Simulation summary

LaNiSb (P63/mmc) / DFT (r2SCAN) / formation energy from the elements -0.97 eV/atom
Ga$_{3}$TeS$_{2}$ (Cmcm) / the study of doping limits (r2SCAN+rVV10, against HSE06's band edges) / p-type pinning energy relative to the VBM -0.44 eV
zinc-blende aluminium antimonide / HSEsol / calculated minimum direct band gap 2.36 eV / calculated band gap including spin-orbit coupling 1.45 eV / density ρ 4.29 g cm⁻³ / decomposition energy ΔE$_{d}$ (compound minus competing phases) -262 meV atom⁻¹ [measured: smallest direct gap = 2.3 eV (300 K), band gap = 1.6 eV (300 K), density = 4.26 g/cm³ (300 K)]
Ba2CaSi2O5Br4 (P4212) / an estimate of Ce³⁺'s light (PBEsol ΔSCF and a learned potential's force constants, scaled to measurement) (remark: in a strongly distorted host) / est. Ce(III) 5d-to-4f transition energy in emission 3.20 eV
Li$_{5}$ScF$_{8}$ (P4$_{3}$32) / hybrid DFT (HSE06) / calculated E$_{gap}$ 9.19 eV
La$_{5}$NiBi$_{3}$ (P$\bar{6}$2m) / DFT (r2SCAN) / shear modulus of elasticity 20 GPa / tensile modulus 53 GPa
RbReO4 (I41/a), (114) surface / r2SCAN+rVV10 / surface energy σ 0.32 J/m²
TaSeS (C2) / r2SCAN+rVV10 / density ρ 7.44 g cm⁻³ / decomposition energy ΔE$_{d}$ (compound minus competing phases) 17 meV atom⁻¹ / cohesive energy E$_{c}$ 5.77 eV/atom / electronic DOS g(E$_{F}$) 0.25 per eV per atom